| Formula | Symmetry | Method | Remark | Calculated band gap [eV] | experiment |
|---|---|---|---|---|---|
| CoAlF5 | Immm | PBE0 | - | 6.01 | - |
| fluorite protactinium dioxide | - | r2SCAN | - | 0.00 | - |
| Ca2LaPt2 | P21/m, no. 11 | r2SCAN | - | 0.00 | - |
| Cs3Ca2Cl7 | I4/mmm, no. 139 | r2SCAN | - | 5.90 | - |
| α-niobium dioxide | - | GW (G0W0@HSE06) | - | 1.78 | band gap 0.88 eV |
| Al2SbAs | I-42d, no. 122 | an optimally tuned hybrid with spin-orbit coupling | - | 1.88 | - |
| Ba5Sb3H | I4/mcm, no. 140 | HSE06 | - | 1.24 | - |
| MgZn3Se4 | I-42m, no. 121 | HSE06 | - | 2.62 | - |
| HfTa3C2 | P-3m1, no. 164 | r2SCAN | - | 0.00 | - |
| lithium tetracyanoborate | P-43m, no. 215 | HSE06 | - | 8.10 | - |
| phosphorus oxybromide | Pnma, no. 62 | DD-r2SCANH with spin-orbit coupling | - | 6.11 | - |
| CaCrF5 | C2/c, no. 15 | r2SCANh | - | 4.47 | - |
| CuCd2GaTe4 | I-42m, no. 121 | HSE06 | - | 1.34 | - |
| MgBe2Se3 | Cc, no. 9 | HSE06 | - | 3.55 | - |
| zinc-blende cadmium sulfide | - | GW (G0W0@r2SCAN) | - | 2.31 | band gap 2.4 eV (sphalerite) |
| Zn2GeSiAs4 | I-4, no. 82 | HSE06 | - | 1.41 | - |
| Tl3S2 | Pm, no. 6 | HSE06 | - | 0.47 | - |
| arsenic pentoxide | P212121, no. 19 | HSE06 | - | 3.75 | - |
| Ba2OBr2 | Ibam, no. 72 | HSE06 | - | 4.52 | - |
| corundum-type Mg4Ta2O9 | - | r2SCAN | - | 4.83 | - |
| InGaAsP | R3m, no. 160 | HSE06 | - | 1.12 | - |
| Y2MnFeO6 | P21/c, no. 14 | HSE06 | - | 1.70 | - |
| AgGa3As2Se2 | P-4m2, no. 115 | HSE06 | - | 0.94 | - |
| MgHg4Te5 | I-4m2, no. 119 | r2SCAN+rVV10 | without spin-orbit coupling | 0.10 | - |
| Ba3Te4O11 | P-1, no. 2 | r2SCAN+rVV10 | - | 3.57 | - |
| SnVO4 | P2/c, no. 13 | HSE06 | - | 2.49 | - |
| Bi2TiO5 | Cmc21, no. 36 | G0W0 with spin-orbit coupling | - | 4.01 | - |
| usovite (Ba2CaMgAl2F14) | - | HSE06 | - | 9.75 | - |
| GaNb3O9 | C2/c | HSE06 | - | 4.93 | - |
| Hf15SiO32 | P1, no. 1 | HSE06 | - | 5.77 | - |
| calcium zinc oxysulfide | P63mc, no. 186 | HSE06 | - | 4.04 | band gap 3.7 eV (experimental value quoted from Sambrook et al. 2007) |
| Cd2ZnSe3 | Imm2, no. 44 | HSE06 | - | 1.71 | Cd2ZnSe3 (alloy, P63mc): band gap 1.99 eV (295 K, photoluminescence) |